Simulation summary

Ca4SeTe3 (Cmmm) (+3% uniaxial strain along [010], other dimensions held) was studied in HSE12s, where its calculated energy gap equals 2.42 eV.
Within DFT (r2SCAN), NaBa2CsCl6 (R3) (remark: doubtful) is found to have a mh* (harmonic average over directions) of 5.081 mₑ.
KAgTiF6 (P312) was studied in SCAN0, where its calculated minimum direct band gap equals 5.604 eV.
CdI2-type GeI2 (P-3m1) was studied in r2SCAN+rVV10, where its lattice constant a equals 4.224 angstrom, its c equals 6.889 angstrom, its density equals 5.092 g cm⁻³, its mean NN distance equals 3.000 angstrom and its mean interatomic distance between iodine and its 3 nearest neighbouring atoms equals 3.000 angstrom. When it is measured, a = 4.251, c = 6.828 Å (X-ray powder diffraction).
Within MACE-MPA-0 (machine-learned potential), Ag3In2Ge (P6/mmm) is found to have a Voigt–Reuss–Hill shear modulus of 15.84 GPa, a polycrystalline Young's modulus (Hill) of 43.06 GPa, a C11 of 86.08 GPa, a C12 of 48.18 GPa, a C13 of 33.61 GPa and a C33 of 65.28 GPa.
Within DFT (LDA), La2Mn2O3S2 (I4/mmm) (remark: doubtful: it includes the strain energy of another functional's geometry) is found to have a ΔHf of -2.35 eV per atom.
GaAl4BAs6 (Cm) (on the lattice of GaAl4BP6) was studied in hybrid DFT (HSE06), where its calculated energy gap equals 1.41 eV.
Cs2Sn2O3 (R-3m) was studied in r2SCAN+rVV10, where its V/N equals 25.3 Å^3/atom. In experiments on Cs2Sn2O3 (Pnma), the volume is 26.63 Å³/atom (diffraction).